HSE06 hybrid DFT run on AlIn4As5 in #8 finished: density = 5.262 g/cm³, mean distance to the nearest neighbour = 2.567 Å, lattice constant a = 14.09 Å, lattice constant b = 4.252 Å, lattice constant c = 10.41 Å, β of the conventional cell = 119.5 °
SCAN+rVV10 run on InAu3Mg4 in #123 finished: calculated band gap = 0.0 eV
HSE06 hybrid DFT run on HgCs2Se2 in #12 finished: calculated band gap = 2.5 eV [experiment: HgCs2Se2 (Pbam): band gap = 2.9 eV (powder, diffuse reflectance)]
DFT (PBEsol) run on β-BBO, uniaxial strain ε = +2% along [0001] finished: energy relative to the unstrained cell = 0.714 meV/atom, uniaxial stress, positive in tension = 0.817 GPa
SOGGA run on ZrPb2O2Se2 in #139, uniaxial strain ε = +2% along [110] finished: volume = 20 Å³ per atom
DFT (PBEsol) run on barium metaniobate in #60 finished: energy of formation = -2.9 eV per atom
DFT (PBEsol) run on HgMg3S4 in #215 finished: energy of formation = -1.1 eV per atom
DFT-LDA run on Ga2Ir3Fe in #123, biaxially strained by +2% in the (110) plane finished: density of states within about 0.2 eV of the Fermi level = 0.534 states/eV per atom, spin polarisation near the Fermi level = -47.47 %, largest spin moment on one atom = 3.050 μB
r2SCAN+rVV10 run on SeO2 in P42/mbc finished: median energy of the optical transitions = 7.209 eV
DFT (PBEsol) run on SrGe5Te6 in #12 finished: calculated smallest direct gap = 0.733 eV
LAK run on HfRu3C in Pm-3m, +0.8% biaxial strain in the (110) plane finished: density of states within about 0.2 eV of the Fermi level = 0.265 states/eV per atom
DFT (PBEsol) run on CoRuZr4 in #97 finished: volume = 19 Å³ per atom